Calculated properties

CsBa2Pd2Si15 [No. 216]
functional: r2SCAN meta-GGA
average volume per atom: 21.4 Å³ per atom

Pb2O3 [No. 62]
functional: HSE06 hybrid DFT
average volume per atom: 18.1 Å³ per atom
lab value: Pb2O3 (P21/c): volume = 15.28 Å³/atom (diffraction)

rocksalt SnAs [No. 225]
functional: r2SCAN meta-GGA
average volume per atom: 23.8 Å³ per atom

Ca2TiNbO6 [No. 14]
functional: r2SCAN+rVV10
average volume per atom: 11.6 Å³ per atom

MgMo2O7 [Pa-3]
functional: r2SCAN meta-GGA
average volume per atom: 17.8 Å³ per atom
lab value: MgMo2O7 (P21/c): volume = 15.68 Å³/atom (diffraction)

Fe3Ag3Au2 [P4/mmm]
functional: r2SCAN meta-GGA
average volume per atom: 15.4 Å³ per atom

Ba4SrO4 [I4/m]
functional: r2SCAN meta-GGA
average volume per atom: 23.8 Å³ per atom

LuMoC2 [No. 194]
functional: DFT (PBEsol)
average volume per atom: 11.6 Å³ per atom

SrLaZrTaO4N2 [Pc]
functional: HSE06 hybrid DFT
average volume per atom: 13.5 Å³ per atom

RuIr3In4 [Im-3m]
functional: r2SCAN+rVV10
average volume per atom: 16.4 Å³ per atom

ordered In0.5Ga0.5F3 [No. 60]
functional: r2SCAN meta-GGA
average volume per atom: 13.0 Å³ per atom

ZrSnN2 [R3m]
functional: HSE06 hybrid DFT
average volume per atom: 16.6 Å³ per atom

Pt2Mo-type MoNi2 [Immm]
functional: r2SCAN meta-GGA
average volume per atom: 12.0 Å³ per atom

BeB2C2 [No. 59]
functional: HSE06 hybrid DFT
average volume per atom: 7.7 Å³ per atom

CdMn5Al4As4Se6 [No. 160]
functional: r2SCAN meta-GGA
average volume per atom: 24.4 Å³ per atom

HfTiNb2O6N2 [P-1]
functional: r2SCAN meta-GGA
average volume per atom: 10.7 Å³ per atom

Mg2Rh2B [No. 71]
functional: r2SCAN meta-GGA
average volume per atom: 14.3 Å³ per atom

CaNi2CuZn2 [No. 65]
functional: r2SCAN meta-GGA
average volume per atom: 14.9 Å³ per atom

GdCr2SbO6 [No. 7]
functional: r2SCAN meta-GGA
average volume per atom: 11.4 Å³ per atom

CdSi5As2 [No. 115]
functional: r2SCAN+rVV10
average volume per atom: 21.8 Å³ per atom

K2TaNbO4 [No. 187]
functional: r2SCAN meta-GGA
average volume per atom: 12.6 Å³ per atom

Ba2Ge3O8 [P-3]
functional: r2SCAN meta-GGA
average volume per atom: 15.6 Å³ per atom

RuBe4Si [No. 216]
functional: r2SCAN meta-GGA
average volume per atom: 8.9 Å³ per atom

SrAl2Ge2 [No. 62]
functional: r2SCAN meta-GGA
average volume per atom: 22.9 Å³ per atom

FePtSb5As [No. 12]
functional: r2SCAN meta-GGA
average volume per atom: 23.6 Å³ per atom

Ta3B8 [P6/mmm]
functional: r2SCAN meta-GGA
average volume per atom: 9.6 Å³ per atom

GaAl3N4 [Cm]
functional: r2SCAN meta-GGA
average volume per atom: 10.7 Å³ per atom

Sr2LaGaV2O9 [No. 5]
functional: r2SCANh
average volume per atom: 11.5 Å³ per atom

BeZn2SiAsPSe2 [No. 25]
functional: r2SCAN meta-GGA
average volume per atom: 20.0 Å³ per atom

BaSr2Ti2GeO9 [P4/mmm]
functional: r2SCAN+rVV10
average volume per atom: 11.8 Å³ per atom

PdPtBe2 [No. 123]
functional: r2SCAN meta-GGA
average volume per atom: 11.2 Å³ per atom

LaAgSn2(P2S6)2 [No. 1]
functional: r2SCAN meta-GGA
average volume per atom: 23.1 Å³ per atom